Calculated properties

compound & space group & case & observed & functional & remark & result \\
\hline
ordered Sn$_{0.25}$Si$_{0.75}$O$_2$ & P3, no. 143 & lattice parameters set to GeSi$_3$O$_8$ values & - & r2SCAN & - & m$_h$* (harmonic average over directions) 2.285 m_e \\
rutile-type CaBr$_2$ & - & at p = 1 GPa & CaBr2 (P42/mnm) at ambient pressure: melting point 1015 K (CRC Handbook value) & r2SCAN & - & m$_h$* (harmonic average over directions) 1.606 m_e; T$_m$ 953.0 K \\
brannerite-type CdV$_2$O$_6$ & - & biaxially strained by +2% in the (010) plane & - & revPBE & - & m$_h$* (harmonic average over directions) 1.222 m_e \\
CdI2-type HfSe$_2$ & - & [11-20]–[0001] shear strain: +3.6% & - & PBE+D3(BJ) & doubtful: the gap is so narrow that the bands may be inverted & m$_h$* (harmonic average over directions) 0.304 m_e \\
Ba$_2$YTaO$_6$ & P4/mmm, no. 123 & uniaxially strained by -2% along [110] & - & PBE & doubtful & m$_h$* (harmonic average over directions) 0.719 m_e \\
Si$_3$GeP$_4$SeO & P1, no. 1 & - & - & mBJ & doubtful & m$_h$* (harmonic average over directions) 0.333 m_e \\
Cs$_2$HgSe & Fm-3m, no. 225 & - & - & PBEsol & - & m$_h$* (harmonic average over directions) 0.874 m_e; shear modulus (VRH average) 8.27 GPa; Hill Young's modulus E$_H$ 21.24 GPa; C$_{11}$ 22.17 GPa; C$_{12}$ 13.49 GPa \\
CaMgOS & Cm, no. 8 & - & - & PBEsol & - & m$_h$* (harmonic average over directions) 1.058 m_e \\